Computed values

orthorhombic lithium antimonide [Immm] by r2SCAN+SOC → volume 17.5 Å³ per atom [experiment: Li3Sb (Fm-3m): volume 17.64 Å³/atom (diffraction)]
rhombohedral ordered NaCl0.5Br0.5 [R-3m], neutral vacancy on the chlorine sublattice, 28-atom supercell by vdW-DF → net spin moment of the cell 1 μB, largest spin moment on one atom 0.134 μB